Computed values

1. trigonal ZrSn<sub>3</sub>S<sub>7</sub>Te [P3m1, No. 156]: DFT-LDA density of states within about 0.4 eV of the Fermi level 0.188 states/eV per atom
2. tetragonal LaFeRuGe<sub>2</sub> [I-4m2, No. 119], neutral V<sub>Ge</sub>, 25-atom host supercell: r2SCAN meta-GGA density of states within about 0.4 eV of the Fermi level 0.690 states/eV per atom, spin polarisation near the Fermi level -8.07 %, net spin moment of the cell 10.16 μB, largest spin moment on one atom 2.661 μB
3. tetragonal BaInAuGe<sub>2</sub> [I4mm, No. 107], Ga<sub>Ge</sub>, 1/10 substitution: r2SCAN meta-GGA lattice constant a 4.773 Å, lattice constant c 10.82 Å, mean distance from the doped site to its 4 nearest neighbours 2.729 Å, change in volume per atom -0.083 %
4. TaMoS2Se2 [P2/m]: r²SCAN+D3(BJ) mean spacing of the layers 6.271 Å
5. tetragonal Sn<sub>3</sub>PbSSe<sub>2</sub>Te [I4/mmm, No. 139]: r2SCAN meta-GGA formation energy -0.41 eV per atom
6. BaRhPt2Ga4 [R-3m]: BEEF-vdW (remark: doubtful: it includes the strain energy of another functional's geometry) formation energy -0.63 eV per atom
7. monoclinic Hf<sub>3</sub>Zr<sub>3</sub>NbN<sub>7</sub> [Cm, No. 8]: r2SCAN meta-GGA density of states within about 0.4 eV of the Fermi level 0.318 states/eV per atom
8. V4PdS8 [I-4m2], neutral S vacancy (4-fold site), 26-atom cell: GGA-PBEsol density of states within about 0.4 eV of the Fermi level 0.701 states/eV per atom, spin polarisation near the Fermi level 0.58 %, net spin moment of the cell 3.066 μB, largest spin moment on one atom 0.755 μB
9. β-Sr<sub>2</sub>GeN<sub>2</sub>(110) slab, 7.3 Å slab: HSE06 hybrid DFT calculated smallest direct gap 1.358 eV
10. monoclinic V<sub>3</sub>Se<sub>4</sub>(010) slab [C2/m, No. 12], 8.3 Å slab: HSE06 hybrid DFT (remark: not the ground state; doubtful: it includes the strain energy of another functional's geometry) surface energy 0.36 J/m²
11. triclinic InGa<sub>3</sub>Al<sub>2</sub>N<sub>3</sub>AsP<sub>2</sub> [P1, No. 1]: HSE06 hybrid DFT (remark: doubtful: it includes the strain energy of another functional's geometry) energy of mixing from Ga4Al2N3AsP2 and In4Al2N3AsP2 in the R3 structure 47.42 meV/atom
12. hexagonal Ti<sub>6</sub>SnSb<sub>2</sub>(10-10) slab [P-62m, No. 189], 6.2 Å slab: r2SCAN meta-GGA work function 4.06 eV
13. Mn3Sn [P63/mmc]: HSE06 hybrid DFT calculated band gap 0.00 eV
14. Ta2GaC MAX phase [P63/mmc], Na substituting for Ta, 1 in 16: GGA-PBEsol density of states within about 0.4 eV of the Fermi level 0.327 states/eV per atom
15. PdTe [R3m], neutral Pd vacancy, 30-atom cell, Te-rich: HSE06 hybrid DFT (remark: doubtful: it includes the strain energy of another functional's geometry) formation energy 0.36 eV
16. rock-salt GaN [Fm-3m]: HSE12 calculated smallest direct gap 4.514 eV [measured: GaN (wurtzite, P63mc): band gap 3.5 eV]
17. tetragonal Ba<sub>2</sub>MgS<sub>2</sub>I<sub>2</sub> [I4/mmm, No. 139], Cl<sub>I</sub>, 1/18 substitution: GGA-PBEsol calculated widest gap near the Fermi level 2.306 eV, calculated gap between filled and empty levels 2.306 eV
18. orthorhombic BaCo<sub>2</sub>S<sub>3</sub> [Cmcm, No. 63], I<sub>S</sub> (4-fold site), 1/12 substitution: PET-OMat-S (machine-learned potential) (remark: doubtful: it relaxed to a cell whose proportions differ from the given one's by over 8%) substitution energy 1.68 eV
19. trigonal Sc<sub>10</sub>Sn<sub>3</sub>Sb<sub>3</sub> [P31m, No. 157], In<sub>Sb</sub>, 1/9 substitution: rev-vdW-DF2 (remark: doubtful: it includes the strain energy of another functional's geometry) substitution energy 1.18 eV
20. YNbN2 [Pnma], (010) surface, 8.1 Å film: HSE06 hybrid DFT (remark: doubtful: it includes the strain energy of another functional's geometry) surface energy 2.07 J/m²
21. tetragonal ScHfCu [I4mm, No. 107], neutral Hf<sub>i</sub>, 27-atom cell, μ<sub>i</sub> = μ<sub>i</sub>(pure element): DFT-LDA (remark: doubtful: it includes the strain energy of another functional's geometry) formation energy 1.49 eV
22. PtAuAl4 [P4/mmm], Cd substituting for Al, 1 in 16: AM05 (remark: doubtful: it includes the strain energy of another functional's geometry) substitution energy 0.92 eV
23. tetragonal Cr<sub>4</sub>AgZnS<sub>8</sub> [I-4m2, No. 119], neutral Cr<sub>S</sub> (next to 3 Cr and 1 Zn), 28-atom cell, μ<sub>i</sub> = μ<sub>i</sub>(pure element): GGA-PBEsol formation energy 4.22 eV
24. CaWO4 [I41/a], (101) surface, 14.2 Å film: r2SCAN meta-GGA mean distance to the nearest neighbour 1.892 Å, distance between the film's outermost nuclei 13.38 Å, shortest distance between two atoms 1.774 Å
25. rhombohedral LaPt<sub>4</sub>CuGa<sub>2</sub>(11-20) slab [R-3m, No. 166], 8.5 Å slab: GGA-PBEsol calculated band gap 0.00 eV
26. monoclinic CaP<sub>3</sub> [C2/m, No. 12]: DFT-LDA density of states within about 0.2 eV of the Fermi level 0.040 states/eV per atom
27. orthorhombic Mg<sub>5</sub>VRh<sub>6</sub>(010) slab [Cmmm, No. 65], 19.4 Å slab: r²SCAN+rVV10 density of states within about 0.2 eV of the Fermi level 0.431 states/eV per atom
28. tetragonal LaCu<sub>2</sub>P<sub>2</sub>(101) slab [I4/mmm, No. 139], 11.0 Å slab: r2SCAN meta-GGA density of states within about 0.2 eV of the Fermi level 0.317 states/eV per atom
29. tetragonal YPtAg<sub>2</sub> [I4/mmm, No. 139], neutral Pt<sub>Y</sub>, 36-atom cell, μ<sub>i</sub> = μ<sub>i</sub>(pure element): GGA-PBEsol formation energy 3.08 eV
30. 1T-NbTe2 [P-3m1], Zr substituting for Nb, 1 in 9: OFR2 density of states within about 0.4 eV of the Fermi level 0.607 states/eV per atom
31. tetragonal Fe<sub>8</sub>Si(101) slab [I4/mmm, No. 139], 6.2 Å slab: HISS net magnetic moment 2.62 μB per atom
32. trigonal AlSiS<sub>3</sub> [P-31m, No. 162]: GGA-PBEsol static dielectric constant 11.6